DFT results

crystal; symmetry; case; theory; remark; result; experiment
InGa3N4; P-43m; N on Ga's site; HSE06; -; "transition level (2+/0) above Ev 0.90 eV; transition level (2+/0) below Ec 1.24 eV; acceptor level (0/-) above Ev 1.99 eV; acceptor level (0/-) below Ec 0.15 eV"; -
Cd1 Hg1 Te2(010) surface; Pmn21; terminated by a half-occupied layer of HgTe over CdTe, from the bulk band edges; r²SCAN+rVV10; -; ionization energy 5.53 eV; -
cubic In2O3; -; -; r2SCAN; -; volume per atom 13.1 A^3/atom; volume = 12.94 Å³/atom (diffraction)
O12 Pb4 Ti1 Zr3(100) surface; I4mm; terminated by Zr3TiO8 over Pb4O4, from the bulk band edges; r2SCAN; -; electron affinity (EA) 2.90 eV; -
Ba2 Nb2 O7; Cmc21; tungsten on the niobium site, Wyck. 4a, frac. coords. 0 0.34 0.45; DD-RSH-CAM; further charges may be stable; "donor level (+/0) above Ev 4.64 eV; donor level (+/0) below Ec 0.81 eV; acceptor level (0/-) above Ev 4.74 eV; acceptor level (0/-) below Ec 0.70 eV"; -
Cu1 Ge1 S7 Y3(10-10) surface; P63; terminated by a half-occupied layer of Cu over 2 S; r2SCAN; -; "filled surface-state position with respect to the VB maximum 0.35 eV; tensile surface stress τ averaged over in-plane directions 0.0 N/m"; -
Hg2 Te3 Zn1(010) surface; Cc; terminated by Te over HgZnTe, from the bulk band edges; HSE06; -; electron affinity (EA) 4.65 eV; -
Ba3 O6 Sc2(103) surface; I4/mmm; terminated by Ba over 2 O, from the bulk band edges; HSE06; -; ionization energy 3.81 eV; -
CsCl-type ScRh; -; neutral rhodium vacancy defect, in the rhodium-rich limit; r2SCAN; -; ΔEf 2.58 eV; -
CdGeAsP; Cc; (010) surface, ending in P over Ge; r2SCAN; -; surface energy γ 0.64 J/m^2; -
Re0.5Ru0.5; P63/mmc; disordered solid solution; r2SCAN; -; ΔHf -0.07 eV/atom; -
CuGa0.767Sc0.233O2; R-3m; disordered solid solution; HSE06; -; calculated bandgap energy 2.72 eV; -
Sc3MgIn4; I4/mmm; (101) surface, ending in half a plane of Mg over In; r2SCAN; -; displacement of surface magnesium atoms away from the middle of the slab -0.09 Å; -
As1 In1 S3; Pnma; magnesium on the indium site, in the growth regime where the defect forms most readily; r²SCAN+rVV10 with HSE06 band edges; -; defect formation enthalpy with the Fermi energy at midgap 0.93 eV; -
HfZrAu; I4mm; (101) surface, ending in Au over Hf; r2SCAN; -; vacuum work function 4.26 eV; -
4H-SiC; -; boron on the carbon site; HSE06; -; "donor level (+/0) above Ev 0.09 eV; donor level (+/0) below Ec 3.05 eV; acceptor level (0/-) above Ev 0.60 eV; acceptor level (0/-) below Ec 2.54 eV"; SiC (4H, P63mc): defect level above the valence band = 285 meV (for B, shallow acceptor), defect level above the valence band = 0.35 eV (for B, acceptor, shallow level)